According to r2SCAN, an Al_As center in Ba4AsSe2 (No. 63) (16.7% Al) has a density of states within about 0.4 eV of the Fermi level of 0.545 states/eV per atom.

At the PET-OMat-S (machine-learned potential) level, La2Y6Ge3Se5 (R-3m) shows an elastic Debye temperature of 290.8 K.

At the r2SCAN level, a V_Au⁰ center (12-fold site) in SrAu3Sn2 (No. 2) (24-atom cell) shows a density of states within about 0.4 eV of the Fermi level of 0.331 states/eV per atom.

According to HISS, Re substituting for Pb in tetragonal PbTiO3 (P4mm) (1 in 8) (remark: doubtful) has a computed widest gap near the Fermi level of 1.446 eV.

At the rev-vdW-DF2 level, a S_Mo⁰ center (site 1 of 4) in ordered MoS0.5Te1.5 (No. 25) (24-atom cell) (remark: doubtful) shows a net spin moment of the cell of 0.234 μB and a largest spin moment on one atom of 0.094 μB.

According to PBEsol, the (11-20) face of MnRh3Ga2 (No. 164) (4.2 Å film) has a surface energy of 2.01 J/m2.

According to MS0, InGaAl8N10 (P4/m) has a volume of 8.8 Å³/atom.

According to r²SCAN+rVV10, the (110) face of ordered Mg0.5Zn0.5Se (No. 33) (10.7 Å film) has a surface energy of 0.73 J/m2.

According to PBE0-1/3, a P_S center (next to 1 Ba and 5 Sr) in ordered Ba0.25Sr0.75S (No. 65) (1 in 16) (remark: doubtful) has a computed widest gap near the Fermi level of 2.630 eV.

At the PBEsol level, the (110) face of Ti2WAl (No. 225) (6.7 Å film) (remark: doubtful: the average over energy may be far from the value at the Fermi level itself, and can even change the other way) shows a density of states within about 0.2 eV of the Fermi level of 1.090 states/eV per atom.

According to HSEsol, the (100) face of CdHg4Se3Te2 (No. 44) (8.9 Å film) has a computed band gap of 1.22 eV.

According to PBEsol, a (100)-oriented film of CaMgBi (about 9 Å thick (on the ordered crystal's own axes), with Sr for the outermost Ca) has a density of states within about 0.2 eV of the Fermi level of 0.419 states/eV per atom.

According to optB88-vdW, BaZnO2 (No. 63) has a volume of 15.7 Å³/atom. Measurements on BaZnO2 (P3121) find a volume of 16.84 Å³/atom (diffraction).

At the HSE12s level, the (110) surface of Mg3TaPd4 (P4/mmm) (6.2 Å film) (remark: doubtful: it includes the strain energy of another functional's geometry) shows a surface energy of 1.37 J/m2.

At the r²SCANh level, AgBiW2O8 (No. 12) shows a computed band gap of 3.75 eV.

According to PBE0@PBE, a two-dimensional structure of 2H-CdI2 (No. 164) (4 layers) has a computed band gap of 3.98 eV. As measured, CdI2 (P-3m1) has a band gap of 3.48 eV (an indirect gap, at 77 K, by optical absorption, on a single crystal).